Task: estimate the HSE06 result for YVCu2Te4 (P2/m).
Answer: volume per atom 27.2 Å3/atom

Q: What does r2SCAN give for TiW2Ir (P4_2/mmc)?
A: The volume per atom is 15.5 Å3/atom.

Q: What does SG4 give for CsHS (P2_1/m)?
A: The volume per atom is 30.3 Å3/atom.

Q: What does LDA give for In2AlPSb2 (Cm) (at 1 GPa)?
A: The volume per atom is 28.2 Å3/atom.

Experiment gives WO3 (P21/c) a volume of 13.24 Å³/atom (diffraction).
Task: estimate the PBE0 result for WO3 (P-42_1m).
Answer: volume per atom 13.9 Å3/atom

Q: What does HISS give for Ca2Zn3Al (Cm)?
A: The volume per atom is 21.9 Å3/atom.

Measurements on AlWO4 (C2/m) find a volume of 9.78 Å³/atom (diffraction).
Q: What does r2SCAN give for AlWO4 (Cmmm)?
A: The volume per atom is 9.9 Å3/atom.

As measured, Cu3PSe4 (Pmn21) has a volume of 20.39 Å³/atom (diffraction).
Task: estimate the HISS result for Cu3PSe4 (P-43m).
Answer: volume per atom 20.6 Å3/atom

Task: estimate the PBEsol result for V6Mo3Mn2Cr (Cmmm).
Answer: volume per atom 12.9 Å3/atom

Task: estimate the HISS+SOC result for BaSrFe4P2As2 (Amm2).
Answer: volume per atom 17.6 Å3/atom

Experiment gives unstrained Mg2SiO4 (Fd-3m) a volume of 9.36 Å³/atom (diffraction).
Task: estimate the r2SCAN result for Mg2SiO4 (Fd-3m) (+3% uniaxial strain along [111]).
Answer: volume per atom 9.5 Å3/atom

Q: What does PET-OMat-S (machine-learned potential) give for TaNbZnNi (P4mm)?
A: The volume per atom is 15.3 Å3/atom.

Task: estimate the PET-OMAD-S (machine-learned potential) result for IrRhZnGa (F-43m).
Answer: volume per atom 13.3 Å3/atom

Q: What does PBEsol give for Be5Se2Te3 (I-4m2) (at 3 GPa)?
A: The volume per atom is 19.1 Å3/atom.

Task: estimate the PBEsol result for CaAu5 (F-43m).
Answer: volume per atom 19.2 Å3/atom

Q: What does PBEsol give for Pd3B2 (R-3c)?
A: The volume per atom is 11.7 Å3/atom.

Task: estimate the r2SCAN result for Pb2Sn2SeTe3 (R3m) (+0.5% biaxial strain in the (0001) plane).
Answer: volume per atom 32.4 Å3/atom

Task: estimate the PBEsol result for BaSrHf2O6 (R3) (at 10 GPa).
Answer: volume per atom 14.0 Å3/atom

Experiment gives unstrained AlN (P63mc) a volume of 10.43 Å³/atom (diffraction).
Task: estimate the r2SCAN result for AlN (R3m) (-0.8% uniaxial strain along [0001]).
Answer: volume per atom 10.3 Å3/atom

Q: What does HSE06 give for In3AlAsP3 (Pmm2)?
A: The volume per atom is 24.9 Å3/atom.

Q: What does PET-OMAD-S (machine-learned potential) give for In4GaAs5 (Imm2)?
A: The volume per atom is 27.1 Å3/atom.

When unstrained YTaO4 (P2/c) is measured, the volume is 12.22 Å³/atom (diffraction).
Q: What does CHGNet 0.3.0 (machine-learned potential) give for M'-YTaO4 (P2/c) (-2% biaxial strain in the (100) plane)?
A: The volume per atom is 12.4 Å3/atom.

When unstrained Bi3S3O2 (I4/mmm) is measured, the volume is 20.31 Å³/atom (diffraction).
Task: estimate the r2SCAN+D4 result for Bi3S3O2 (I4/mmm) (+1.6% biaxial strain in the (001) plane).
Answer: volume per atom 21.0 Å3/atom

Task: estimate the LDA result for alpha-NaFeO2-type SrHfN2 (R-3m).
Answer: volume per atom 13.7 Å3/atom